According to PBE, NaCl-type gallium monotelluride has a calculated band gap of 0.00 eV. Experimentally, GaTe (layered, C2/m) has a band gap of 1.8 eV (0 K).

At the GW (G0W0 from PBEsol) level, GaYN2 in P3m1 shows a calculated band gap of 1.57 eV.

At the HSE06@PBE level, 2H-WS2 in P63/mmc shows a calculated band gap of 1.47 eV. In the lab, it shows a band gap of 1.35 eV (2H, bulk).

According to HSE06@PBE, ordered Mg0.25Zn0.75O in P3m1, no. 156 (under uniaxial strain of -2% in the [0001] direction) has a calculated band gap of 2.93 eV. Measurements on Mg0.25Zn0.75O (alloy, P63mc) find a band gap of 3.83 eV (film, optical absorption).

At the LDA level, WMoTe4 in Cm shows a calculated band gap of 0.69 eV.

At the PBE+D3(BJ) level, K3GaSe3 in P21/c shows a calculated band gap of 2.06 eV.

According to r2SCAN+rVV10, GeSi2N4 in Pm, no. 6 has a calculated band gap of 4.02 eV.

According to PBEsol, Mg3Se2Te in P3m1, no. 156 ((0001) plane strained biaxially by +0.75%) has a calculated band gap of 1.64 eV.

According to PBEsol0, Ga4InN5 in R-3m has a calculated band gap of 2.38 eV. Experiment gives Ga4InN5 (alloy, P63mc) a band gap of 2.58 eV (film, 51 nm, band-edge photoluminescence peak).

At the LDA level, HfSi3O8 in P2, no. 3 ((001) plane strained biaxially by -0.75%) shows a calculated band gap of 4.44 eV.

According to r²SCAN, Fe4S3F5 in Cmcm (remark: not the ground state) has a calculated band gap of 0.00 eV.

According to HSE06, cubic boron monophosphide ((001) plane strained biaxially by +2.25%) has a calculated band gap of 1.58 eV. In experiments on unstrained BP (F-43m), the band gap is 2.1 eV.